{"compound": "ordered Ge0.1875Si0.8125", "space_group": "#8", "system": "+1.6% biaxial strain in the (001) plane, other dimensions held", "method": "Tersoff (force field)", "E(ε) − E(0) [meV atom⁻¹]": 7.049, "⟨σ∥⟩ (tension positive) [GPa]": 3.319}
{"compound": "2H-SiC", "space_group": "P63mc", "method": "GGA-PBE", "remark": "without LO-TO splitting", "highest Γ-point phonon frequency [1/cm]": 816, "experimental value": "SiC (3-layer polytype, F-43m): highest zone-centre phonon = 795 cm⁻¹ (Raman)"}
{"compound": "wurtzite BN", "method": "GW (G0W0@PBE)", "theoretical band gap [eV]": 6.7, "experimental value": "BN (phase not stated): band gap = 6.4 eV (300 K, indirect)"}
{"compound": "Al1 As1 Ga5 P5", "space_group": "#8", "system": "+0.5% biaxial strain in the (001) plane", "method": "LDA", "cell volume per atom [A^3/atom]": 20}
{"compound": "Cu1 Li1 Mn2 O4", "space_group": "#2", "system": "-3.6% biaxial strain in the (001) plane", "method": "GGA-PBE", "remark": "doubtful: the cells may differ in a second way, such as a distortion that only some of them made, so their differences needn't come from the stated change", "cell length a [Å]": 3.126, "length of lattice vector b [Å]": 5.050, "lattice parameter c [Å]": 5.666, "crystallographic density Dx [g/cm3]": 4.576, "average distance from each atom to its closest neighbor [Å]": 1.858, "shortest center-to-vertex distance in the Cu coordination polyhedron [Å]": 1.834}
{"compound": "CuS2", "space_group": "Cmcm", "system": "at 20 GPa", "method": "LDA", "cell volume per atom [A^3/atom]": 13, "experimental value": "CuS2 (P21) at ambient pressure: volume = 15.46 Å³/atom (293 K, diffraction)"}
{"compound": "TiSi3O8", "space_group": "R3m", "system": "+3.38% shear strain between [0001] and [1-100]", "method": "LDA", "E(ε) − E(0) [meV atom⁻¹]": 1.866, "tangential stress [GPa]": 0.953}
{"compound": "Br3 La3 Mn1", "space_group": "#221", "system": "no spin", "method": "LDA", "DOS near EF (about ±0.4 eV) [states/eV per atom]": 0.946}
{"compound": "ordered PbHf0.5Ti0.5O3", "space_group": "#99", "method": "GGA-PBE", "me* [m0]": 0.80}
{"compound": "cubic perovskite CsSrF3", "method": "GGA-PBEsol", "arithmetic mean of the Voigt and Reuss shear moduli [GPa]": 22.23, "E_VRH [GPa]": 57.20, "elastic constant C11 [GPa]": 97.86, "elastic constant C12 [GPa]": 18.11, "elastic constant C44 [GPa]": 14.71}
{"compound": "As2 Sn2 Sr1", "space_group": "#166", "system": "-0.8% biaxial strain in the (0001) plane", "method": "MACE-MPA-0 (machine-learned potential)", "cell volume per atom [A^3/atom]": 28, "experimental value": "unstrained As2 Sn2 Sr1 (R-3m): volume = 27.27 Å³/atom (diffraction)"}
{"compound": "Ag1 Cu2 Ni1", "space_group": "#160", "method": "MACE-MPA-0 (machine-learned potential)", "bulk modulus [GPa]": 125}
{"compound": "O4 Si1 Ti1", "space_group": "#51", "method": "GGA-PBE", "theoretical band gap [eV]": 3.3}
{"compound": "Co9 Pd5", "space_group": "#156", "method": "PET-OMat-S (machine-learned potential)", "cell volume per atom [A^3/atom]": 13}
{"compound": "hcp Pd", "space_group": "#194", "method": "GGA-PBEsol", "DOS near EF (about ±0.2 eV) [states/eV per atom]": 2.307, "⟨vF⟩ [10⁵ m/s]": 2.507}
{"compound": "ordered GaP0.5As0.5", "space_group": "#156", "method": "MACE-MPA-0 (machine-learned potential)", "cell volume per atom [A^3/atom]": 22}
{"compound": "N1 Ti1", "system": "at 9 GPa", "method": "GGA-PBEsol", "remark": "without LO-TO splitting", "highest Γ-point phonon frequency [1/cm]": 569}
{"compound": "ordered HgBr0.5I0.5", "space_group": "#107", "method": "GGA-PBEsol", "theoretical band gap [eV]": 1.4}
{"compound": "Ta1 W3", "space_group": "#10", "method": "EAM (force field)", "bulk modulus [GPa]": 278}
{"compound": "VS2", "system": "sheet, on the lattice of VSe2", "method": "vdW-DF", "electron work function [eV]": 6.1}
{"compound": "ordered SrZr0.5Ti0.5O3", "space_group": "#87", "system": "+1.5% biaxial strain in the (001) plane", "method": "rigid-ion Morse (force field)", "cell volume per atom [A^3/atom]": 13}
{"compound": "ordered In0.5Ga0.5Se0.5Te0.5", "space_group": "#160", "system": "-3% biaxial strain in the (0001) plane, other dimensions held", "method": "SevenNet-0+D3(BJ) (machine-learned potential)", "lowest zone-center optical phonon frequency (negative if imaginary) [1/cm]": 27.68}
{"compound": "Se1 Sn1 Ti1", "space_group": "#156", "system": "on the lattice of TiSnS", "method": "WC", "DOS near EF (about ±0.2 eV) [states/eV per atom]": 0.509, "⟨vF⟩ [10⁵ m/s]": 4.427}
{"compound": "Mo4S5Se3", "space_group": "Pm", "system": "+0.8% biaxial strain in the (001) plane", "method": "PBE+D3(BJ)", "cell volume per atom [A^3/atom]": 18}
{"compound": "alpha-SnSe", "space_group": "#62", "method": "GW (G0W0@PBE)", "theoretical band gap [eV]": 0.8, "experimental value": "band gap = 0.9 eV (Pnma, indirect)"}
{"compound": "2H-CuAlO2", "method": "r²SCAN", "cell volume per atom [A^3/atom]": 10, "experimental value": "volume = 9.99 Å³/atom (diffraction)"}
{"compound": "I1 Pb2 Sb1", "space_group": "#156", "method": "HSE", "theoretical band gap [eV]": 0.6}
{"compound": "ordered SnHfS3.5Se0.5", "space_group": "#156", "method": "PBE+D3(BJ)", "me* [m0]": 0.45}
{"compound": "ordered Sn0.5Si0.5O2", "space_group": "#7", "system": "+2% uniaxial strain along [010]", "method": "GGA-PBEsol", "first-shell Sn bond distance (max.) [Å]": 1.946, "mean strain normal to the load axis [%]": -0.350}
{"compound": "Mn1 V3", "space_group": "#65", "system": "+2.4% uniaxial strain along [001], other dimensions held", "method": "r²SCAN", "DOS near EF (about ±0.2 eV) [states/eV per atom]": 0.982}
{"compound": "Cu1 Ir1 Ti2", "space_group": "#123", "method": "MACE-MPA-0 (machine-learned potential)", "arithmetic mean of the Voigt and Reuss shear moduli [GPa]": 29.82, "E_VRH [GPa]": 84.05, "elastic constant C11 [GPa]": 176.2, "elastic constant C12 [GPa]": 157.3, "elastic constant C13 [GPa]": 152.6, "elastic constant C33 [GPa]": 150.4}
{"compound": "cubic WO3", "method": "AM05", "lowest zone-center optical phonon frequency (negative if imaginary) [1/cm]": -279.5}